formula  symmetry  method  remark  magnetic moment [μB/atom]  experiment
BaScGe  P4/nmm  GGA-PBE  -  0.2  -
Sc4C2PI  P63/mmc, hexagonal  r2SCAN+rVV10  -  0.0  -
ScZrNi  Fmmm, orthorhombic  r²SCAN  -  0.0  -
CaMg2Al20  P3m1, trigonal  r²SCAN  -  0.0  -
Th(NH2)N  P21  r2SCAN+rVV10  -  0.0  -
Ca2ErH3  P3m1, trigonal  r²SCAN  4f moments left out  0.0  -
SrSn2As2  R-3m, rhombohedral  r2SCAN+rVV10  -  0.0  -
AcInO3  Pnma, orthorhombic  r²SCAN  -  0.0  -
BaPbTi2O6  I4mm  r²SCAN  -  0.0  -
DyCo2RuB2  Cmmm, orthorhombic  r²SCAN  4f moments left out  0.0  -
Y3Rh2  R-3  r2SCAN+rVV10  -  0.0  -
LiBeAlO3  P63mc, hexagonal  r²SCAN  -  0.0  -
WC-type zirconium monotelluride  -  r2SCAN+rVV10  -  0.0  -
Hf2GaSb3  P-4m2, tetragonal  r²SCAN  -  0.0  -
K2Ge2O3  I213, cubic  r²SCAN  -  0.0  -
bismuth uranate (Bi2UO6)  Immm, orthorhombic  r²SCAN  -  0.0  -
PbSb2O6  P-31m  HSE06+D3  -  0.0  -
antiperovskite Li3OI  -  r²SCAN  -  0.0  -
NaInSnO4  Pnma, orthorhombic  r2SCAN+rVV10  -  0.0  -
LiCoN  Pmma, orthorhombic  r2SCAN+rVV10  -  0.0  -
ScHf10N12  C2/m, monoclinic  r²SCAN  -  0.0  -
K2CuNbSe4  Fddd  r2SCAN+rVV10  -  0.0  -
TaICl  F-43m, cubic  HSE06+D3  -  0.0  -
YNiBi  P4/nmm, tetragonal  r2SCAN+rVV10  -  0.0  -
CoPt3  Pm-3m  r²SCAN  -  0.8  saturation moment per atom 0.7 μB
MnTh2N3  Immm, orthorhombic  r²SCAN  -  0.0  -
alpha-germanium monotelluride  -  vdW-DF3-opt2  -  0.0  -
PrCuSi  P63/mmc, hexagonal  r²SCAN  4f moments left out  0.0  PrCuSi (AlB2 type, P6/mmm): saturation moment per atom 0.673 μB
RbNaRu3As3  P4mm, tetragonal  r2SCAN+rVV10  -  0.0  -
CoNiGa2Ge  P3m1, trigonal  r²SCAN  -  0.0  -
SrYPd2  P4/mmm, tetragonal  DFT-LDA  -  0.0  -
LaZrPt  P4/nmm  r²SCAN  -  0.0  -